Q: What does r2SCAN give for a H interstitial in MnBe2P2 [P-3m1]?
A: The binding energy of a single interstitial H atom is -1.37 eV and the relaxation volume Ω_rel of an interstitial hydrogen atom is 3.3 Å³.

Task: estimate the PBEsol result for Ba2Nd2Cd2H [I-4].
Answer: cell volume per atom 30.7 Å³/atom

Task: estimate the the study of doping limits (r²SCAN, against HSE06's band edges) result for AgCu2PSe4 [I-42m].
Answer: upper limit of the Fermi level under n-type doping, measured down from the CBM 0.81 eV, p-type Fermi-level pinning energy above the valence-band maximum -0.75 eV and lower of the two doping limits, each measured into the gap from its band edge -0.75 eV

Q: What does r²SCAN+U give for Mo7Si15O41(BO3)(PO4) [P1]?
A: The heat of formation is -2.64 eV per atom.

Task: estimate the r²SCAN+D4 result for V6MoSe14 [R3].
Answer: maximum magnetic moment on an individual atom 1.03 μ_B, magnetization 0.00 T and energy by which FM order is favored over the best competing order -1 meV per magnetic atom

Task: estimate the r²SCAN+U result for SrY5V6O24 [I-4m2].
Answer: mass density 4.13 g/cm3, signed distance to the hull of all other phases (positive above) 52 meV atom⁻¹ and D(EF) 0.32 per eV per atom

Task: estimate the r2SCAN result for an isolated Cu solute atom in Sc8Ti7N14 [P-1].
Answer: enthalpy of solution of Cu 3.32 eV, Cu solution enthalpy at saturation 3.32 eV, relaxation volume of the Cu solute 1.2 Å³ and heat of solution at saturation minus that from the element 0.00 eV

Task: estimate the r²SCAN+rVV10 result for Ti12GeW2O32 [C2].
Answer: compression modulus 139 GPa

Task: estimate the r2SCAN result for Sc4C2SbH2 [P63/mmc].
Answer: heat of formation -0.81 eV per atom

Task: estimate the rev-vdW-DF2 result for NaSb4I12Br7Cl24 [P1].
Answer: calculated energy gap 0.24 eV

Task: estimate the HSE06 result for Ag2HgSiO4 [Fmm2].
Answer: heat of formation -1.13 eV per atom

Task: estimate the r2SCAN result for BaSrSc6Ti2Os6Sb2 [P4mm].
Answer: compression modulus 72 GPa

Task: estimate the r²SCAN+rVV10 result for HgPdO2 [C2/m].
Answer: cell volume per atom 14.2 Å³/atom

Q: What does r²SCAN+rVV10 give for BaRh4Al4 [P4/nmm]?
A: The cell volume per atom is 17.2 Å³/atom.

Measurements on MgS (Fm-3m) find a volume of 17.61 Å³/atom (diffraction).
Task: estimate the HSE06 result for MgS [P63/mmc].
Answer: cell volume per atom 17.6 Å³/atom

Task: estimate the r2SCAN result for Mo2GaB2 [Pmmn].
Answer: G 163 GPa and tensile modulus 404 GPa